First-principles data

formula  symmetry  case  theory  remark  result  lab value
BiSbS3  Cm  -  PET-MAD-S 1.6+D3(BJ) (machine-learned potential)  -  volume per atom 25.6 Å3/atom  -
TaSiC2  P6_3mc  (10-10) surface plane, 13.9 Å film  GGA-PBEsol  -  surface energy γ 1.71 J m-2  -
Y2ScInN4  R3m  (11-20) surface, 5.0 Å film  GGA-PBEsol  -  computed band-gap energy 0.62 eV  -
o-hafnium oxide  Pca2_1  (100) surface plane, 10.4 Å film  PBE0@PBE  -  ionization energy 8.78 eV  -
ordered Al1.5Ga0.5O3  R3  cadmium at the gallium position (Cd_Ga), 1 in 4  GGA-PBE  doubtful: it includes the strain energy of another functional's geometry  substitution energy E_sub 4.46 eV  -
HfTeS2  -  chlorine at the tellurium position (Cl_Te) in a sheet, 12.5% Cl  LDA  doubtful  WF 5.29 eV  -
HfS2 (hafnium disulfide)  Pca2_1  -  GGA-PBEsol  -  static ε_r 23.2  HfS2 (P-3m1): static permittivity = 23.1 (in the basal plane, infrared reflectivity)
ordered GaP0.5As0.5  C2/m  (100) surface plane, 13.1 Å film  PBE+D3  -  electron affinity 4.46 eV  -
TiPdSi2  P21/m  -  GGA-PBEsol  -  formation energy per atom -0.55 eV atom⁻¹  -
alpha-quartz germanium dioxide  P3_221  -  rSCAN  doubtful: it includes the strain energy of another functional's geometry  formation energy per atom -1.75 eV atom⁻¹  formation enthalpy = -1.9 eV/atom (298 K, thermochemical tables)
gold gallium sulfide AuGaS2  R3m  free-standing 2D crystal, 1 layer  revPBE+D3(BJ)  doubtful  WF 4.17 eV  -
CdAl2O4 (cadmium aluminate)  I4_1/amd  thallium at the cadmium position (Tl_Cd), 1 in 4  HSE06  -  computed widest gap in the density of states around E_F 2.534 eV; computed highest occupied to lowest unoccupied eigenvalue gap 0.000 eV  -
SnSiGe2  P-4m2  neutral Sn-on-Ge antisite, 32-atom cell, from the pure elements  SevenNet-0 (machine-learned potential)  -  E_form 0.34 eV  -
NaBa3SbO6  R-3c  -  LDA  -  formation energy per atom -2.64 eV atom⁻¹  -
cadmium indium oxide Cd2In2O5  P-3m1  free-standing 2D crystal, 1 layer  HSE06@PBE  -  electron affinity 6.96 eV  -
θ-TaN  P-6m2  (11-20) surface, 4.4 Å film  PET-MAD-S 1.6 (machine-learned potential)  -  surface energy γ 3.37 J m-2  -
InTe (indium monotelluride)  P6_3/mmc  free-standing 2D crystal, 2 layers  PBE+D3  -  ionization energy 5.07 eV  -
GaAsP2  Cm  free-standing 2D crystal, 1 layer  optB88-vdW  doubtful  electron affinity 5.32 eV  -
AuCdSn8 intermetallic  C222  (010) surface plane, 11.8 Å film  MACE-MPA-0 (machine-learned potential)  -  surface energy γ 0.37 J m-2  -
magnesium manganese fluoride MgMnF4  Cmmm  neutral antisite magnesium on the manganese sublattice (Mg_Mn), 24-atom cell  HSE06  -  computed widest gap in the density of states around E_F 5.238 eV; computed highest occupied to lowest unoccupied eigenvalue gap 5.238 eV; total magnetization of the cell 15 μB; maximum atom-resolved spin moment 4.661 μB  -
SnGeSb2Te5  Cm  (010) surface, 9.3 Å film  vdW-DF-cx  -  WF 4.73 eV  -
CuH  P63mc  (10-10) surface, 4.9 Å film  PBE+D3  -  ionization energy 4.14 eV  -
rubidium palladium nickel sulfide Rb4Pd3Ni3S8  C2  gallium at the nickel position (Ga_Ni) (site 3 of 3), 1 in 6  r²SCAN+rVV10  doubtful: it includes the strain energy of another functional's geometry  substitution energy E_sub 0.85 eV  -
ordered Mg0.5Zn0.5O  Pmc2_1  (010) surface plane, 5.6 Å film  CHGNet 0.3.0 (machine-learned potential)  -  surface energy γ 1.08 J m-2  -
GeAsSe  -  aluminum at the germanium position (Al_Ge) (site 2 of 2) in a sheet, 1 in 8  GGA-PBEsol  -  WF 5.62 eV  -
ordered Hf0.5Ti0.5B  Pmn2_1  -  GGA-PBEsol  -  K_0 209 GPa  -
SnPtS2Se2  Pm  neutral vacant selenium site (Va_Se) (site 2 of 4), 24-atom cell  LDA  -  computed highest occupied to lowest unoccupied eigenvalue gap 0.147 eV  -
Pd2Ni5 intermetallic  C2/m  -  GGA-PBEsol  -  DOS near E_F (about ±0.2 eV) 1.635 states/eV per atom; spin polarization P close to the Fermi level -79.72 %; maximum atom-resolved spin moment 0.716 μB  -
lanthanum palladium antimonide LaPd2Sb2  P4/nmm  lead at the antimony position (Pb_Sb) (5-fold site), 25% Pb  r²SCAN  -  DOS near E_F (about ±0.4 eV) 0.416 states/eV per atom  -
WSSe  P-3m1  free-standing 2D crystal, 4 layers  r²SCAN+D3(BJ)  -  energy of cleavage 0.49 J m-2  -
hcp Tc  P63/mmc  (10-10) surface, 11.8 Å film  vdW-DF  -  surface energy γ 2.47 J m-2  -
Ta2CS  -  (11-20) film, about 8 Å thick (on the ordered crystal's own axes)  GGA-PBEsol  -  DOS near E_F (about ±0.2 eV) 0.486 states/eV per atom  -